First-principles data

compound & symmetry & case & functional & calculated VBM–CBM gap [eV] & measured \\
\hline
Li8PbO6 & R-3 & -3% biaxial strain in the (11-20) plane, other dimensions held & HSE06@PBE & 4.39 & - \\
wurtzite AlN & - & +0.75% (0001) biaxial strain & GW (G0W0@PBEsol) & 5.76 & unstrained AlN (wurtzite, P63mc): band gap 6.2 eV (298 K) \\
GaAl2AsSb2 & No. 44 & - & GW (G0W0@PBE) & 1.19 & - \\
Sc2In2AlN5 & No. 160 & +1.6% biaxial (0001) strain at constant perpendicular cell length & PBE & 1.04 & - \\
Si8Ge3C3Sn2 & No. 156 & +1% [0001] uniaxial strain & r2SCAN & 0.00 & - \\
Ga2AlP2Sb & No. 119 & - & HSE06@PBE & 1.14 & - \\
BiAl3O6 & No. 146 & - & PBE & 2.69 & - \\
Ti3Al5 & No. 47 & +3% (001) biaxial strain & WC & 0.00 & - \\
YGaAl2N4 & No. 12 & +0.5% [100] uniaxial strain & HSE06@PBE & 3.10 & - \\
Mo5B2Si & I4/mcm & at 7.5 GPa & r2SCAN & 0.00 & Mo5B2Si (Mo5B2Si type (T2 phase), I4/mcm) at ambient pressure: band gap 0 eV (a metal, no gap) \\
ZrSnTe & No. 129 & at the lattice parameters of ZrGeTe & HSE06 & 0.00 & - \\
In2Ga3YN6 & No. 156 & - & HSE06@PBE & 1.58 & - \\
In3AlGaAs5 & Cm & - & HSE06@PBE & 0.85 & - \\
KGaF4 & No. 140 & - & WC & 4.62 & - \\
rock-salt PbSe & Fm-3m & +1.6% biaxial strain in the (001) plane & HSE06 & 0.97 & unstrained PbSe (Fm-3m): band gap 0.28 eV (direct) \\
ZnSiN2 & No. 160 & -0.8% (0001) biaxial strain & HSE06@PBE & 2.25 & - \\
orthorhombic La2Ti2O7 & No. 36 & [010]–[100] shear strain: +1.2% & HSE06 & 4.44 & unstrained La2Ti2O7 (monoclinic perovskite, P21): band gap 3.8 eV \\
WCrGe2Si2 & No. 38 & +1% (100) biaxial strain & r2SCAN & 0.00 & - \\
LiMgPtSn & No. 216 & - & PBE & 0.00 & - \\
GaAlSe3 & Cm & - & HSE06@PBE & 1.35 & - \\
InBa2NbO6 & No. 123 & 1.5 GPa & PBE0 & 2.02 & - \\
rocksalt AgBr & No. 225 & - & PBE & 0.69 & band gap 2.5 eV (powder, UV-vis diffuse reflectance) \\
orthorhombic GeS & - & +2.4% (100) biaxial strain & rev-vdW-DF2 & 1.32 & unstrained GeS (Pnma): band gap 1.59 eV (single crystal, room-temperature absorption) \\
CuGaSiO4 & No. 9 & -1.5% (001) biaxial strain & PBE & 0.66 & - \\
ZrHfS3Se & P3m1 & on the lattice of ZrTiS3Se & LDA & 0.00 & - \\
ordered Sn0.25Si0.75 & No. 115 & - & PBE0 & 1.46 & - \\
FeAuNi2 & No. 166 & - & r2SCAN+rVV10 & 0.00 & - \\
NbWMo2Se8 & P3m1 & at 6 GPa & GFN1-xTB (tight binding) & 0.00 & - \\
ordered AlP0.25As0.75 & No. 25 & +1% (001) biaxial strain & PBE+D3(BJ) & 1.35 & - \\
VW3 & No. 65 & -0.5% (001) biaxial strain & r2SCAN & 0.00 & - \\
ZrWN2 & No. 164 & - & MS2 & 0.00 & - \\
AlGaCO & R3m & - & PBEsol & 0.00 & - \\